{"compound": "SnPtS2Se2", "space_group": "P2/m, no. 10", "method": "B3LYP", "calculated smallest direct gap [eV]": 1.545}
{"compound": "MnSeTe", "space_group": "P2_1/c, no. 14", "system": "-1.2% uniaxial strain parallel to [001]", "method": "PET-OMat-S (machine-learned potential)", "volume [Å³/atom]": 18.9}
{"compound": "GeSi2O6", "space_group": "C222", "system": "+3% biaxial strain in the (001) plane", "method": "DFT (PBEsol)", "lattice constant a [Å]": 5.297, "lattice constant b [Å]": 9.320, "lattice constant c [Å]": 5.449, "density [g/cm³]": 2.775, "mean distance to the nearest neighbour [Å]": 1.638, "shortest distance from O to its first shell of neighbours [Å]": 1.624}
{"compound": "wurtzite gallium(III) nitride", "space_group": "P6_3mc, no. 186", "method": "GFN1-xTB (tight binding)", "remark": "without LO-TO splitting", "highest zone-center phonon frequency [cm-1]": 461, "observed": "highest zone-centre phonon 692 cm⁻¹ (300 K, inelastic x-ray scattering)"}
{"compound": "Tc2Al", "space_group": "I4/mmm, no. 139", "system": "-2.25% [001] uniaxial strain, lateral dimensions fixed", "method": "optB88-vdW", "calculated band gap [eV]": 0.00}
{"compound": "Ga2Al5As7", "space_group": "C2, no. 5", "system": "biaxially strained by -3% in the (100) plane", "method": "DFT (PBEsol)", "volume [Å³/atom]": 22.2}
{"compound": "ordered Cd0.5Zn0.5S0.5Se0.5", "space_group": "P3m1, no. 156", "system": "biaxially strained by -0.75% in the (0001) plane", "method": "DFT-LDA", "energy relative to the unstrained cell [meV/atom]": 1.017, "mean in-plane stress, positive in tension [GPa]": -0.850}
{"compound": "Janus SnSSe", "space_group": "P3m1", "method": "GW (G0W0@PBE)", "calculated smallest direct gap [eV]": 1.875}
{"compound": "Ge2Sb2S5", "space_group": "Cm, no. 8", "system": "+1.6% [001] uniaxial strain, lateral dimensions fixed", "method": "DFT (PBEsol)", "remark": "doubtful: the gap is so narrow that the bands may be crossed or inverted", "calculated smallest direct gap [eV]": 0.062}
{"compound": "ordered Mg0.5Hg0.5O5", "space_group": "C2/m, no. 12", "method": "DFT (PBEsol)", "formation energy [eV/atom]": 0.20}
{"compound": "BaCuP", "space_group": "P6_3/mmc, no. 194", "system": "+1% uniaxial strain parallel to [0001]", "method": "vdW-DF", "density of states within about 0.2 eV of the Fermi level [states/eV per atom]": 0.082, "energy relative to the unstrained cell [meV/atom]": 0.754, "uniaxial stress, positive in tension [GPa]": 0.744}
{"compound": "ordered PbTe0.5Se0.5", "system": "two-dimensional crystal", "method": "HSE06@PBE", "calculated band gap [eV]": 1.40}
{"compound": "Ta2NbN3", "space_group": "P-6m2, no. 187", "method": "DFT (PBE)", "volume [Å³/atom]": 11.0}
{"compound": "Ti2WCN2", "space_group": "P3m1, no. 156", "method": "PET-OMAD-S (machine-learned potential)", "bulk modulus [GPa]": 274}
{"compound": "CoP6Te2", "space_group": "P-62m, no. 189", "method": "PET-OMat-S (machine-learned potential)", "remark": "doubtful: it relaxed to a cell whose proportions differ from the given one's by over 8%", "lowest optical phonon at the zone centre (negative if imaginary) [cm⁻¹]": -258.3}
{"compound": "Si4GeSn3", "space_group": "P2", "system": "+1.5% shear strain between [001] and [010]", "method": "TPSS", "density of states within about 0.2 eV of the Fermi level [states/eV per atom]": 0.030, "energy relative to the unstrained cell [meV/atom]": 0.828, "shear stress [GPa]": 0.686}
{"compound": "K2PbSnO3", "space_group": "C2, no. 5", "system": "biaxially strained by +2% in the (001) plane", "method": "PBE+D3(BJ)", "remark": "doubtful: it includes the strain energy of another functional's geometry", "energy relative to the unstrained cell [meV/atom]": 1.982}
{"compound": "SnSiC2", "space_group": "P63mc", "system": "-0.8% biaxial strain in the (0001) plane", "method": "DFT (PBE)", "volume [Å³/atom]": 13.2}
{"compound": "NbWS2Se2", "space_group": "P3m1, no. 156", "method": "rev-vdW-DF2", "formation energy [eV/atom]": -0.88}
{"compound": "VHfZrNbO8", "space_group": "I-4", "system": "at 4.5 GPa", "method": "AM05", "net magnetic moment [μB/atom]": 0.17}
{"compound": "MgZn4O5", "space_group": "I-4m2", "system": "-1.5% uniaxial strain along [001]", "method": "r2SCAN meta-GGA", "energy relative to the unstrained cell [meV/atom]": 0.456, "uniaxial stress, positive in tension [GPa]": -0.735}
{"compound": "FeCoNi", "space_group": "I4mm, no. 107", "system": "biaxially strained by -2% in the (100) plane", "method": "DFT-LDA", "net magnetic moment [μB/atom]": 1.54, "observed": "unstrained Fe0.3333Co0.3333Ni0.3333 (alloy, Fm-3m): saturation moment per atom 1.7 μB (5 K, SQUID magnetometry)"}
{"compound": "B1 zirconium mononitride", "system": "-1% uniaxial strain parallel to [110]", "method": "PW91", "density of states within about 0.2 eV of the Fermi level [states/eV per atom]": 0.333, "mean Fermi velocity [10⁵ m/s]": 10.18, "energy relative to the unstrained cell [meV/atom]": 1.186, "uniaxial stress, positive in tension [GPa]": -3.300}
{"compound": "GeSb2Te4 (GST124)", "system": "two-dimensional crystal, uniaxially strained in-plane by -1%, normal to a shortest lattice vector", "method": "rSCAN", "energy relative to the unstrained cell [meV/atom]": 0.603, "uniaxial stress, positive in tension [N/m]": -0.854}
{"compound": "Sc2RuBiO6", "space_group": "R3, no. 146", "method": "DFT (PBEsol)", "density of states within about 0.2 eV of the Fermi level [states/eV per atom]": 0.457, "spin polarisation near the Fermi level [%]": -95.15, "largest spin moment on one atom [μB]": 0.760}
{"compound": "ordered Ta0.5Nb0.5P", "space_group": "Imm2, no. 44", "system": "+3% biaxial strain parallel to (100), zero out-of-plane strain", "method": "DFT (PBEsol)", "remark": "without LO-TO splitting", "highest zone-center phonon frequency [cm-1]": 370}
{"compound": "Ga4Br7", "space_group": "R-3m, no. 166", "method": "r2SCAN meta-GGA", "mean electron effective mass [m_e]": 0.59}
{"compound": "MgY4ScOs2", "space_group": "R-3m, no. 166", "method": "DFT-LDA", "density of states within about 0.2 eV of the Fermi level [states/eV per atom]": 0.952}
{"compound": "ordered Ga0.25Al0.75N", "space_group": "P-43m, no. 215", "method": "CHGNet 0.3.0 (machine-learned potential)", "remark": "without LO-TO splitting", "highest zone-center phonon frequency [cm-1]": 646}
{"compound": "Co4Al3Fe", "space_group": "Im-3m, no. 229", "method": "DFT-LDA", "formation energy [eV/atom]": -0.49}
{"compound": "MgLaCr5", "space_group": "Pnma, no. 62", "method": "DFT (PBE)", "net magnetic moment [μB/atom]": 0.32}
{"compound": "TaNb5AsP5", "space_group": "Cm, no. 8", "system": "+2.25% biaxial strain parallel to (010), zero out-of-plane strain", "method": "DFT (PBEsol)", "mean distance to the nearest neighbour [Å]": 2.558, "shortest distance from Nb to its first shell of neighbours [Å]": 2.544, "longest distance from Nb to its first shell of neighbours [Å]": 2.638}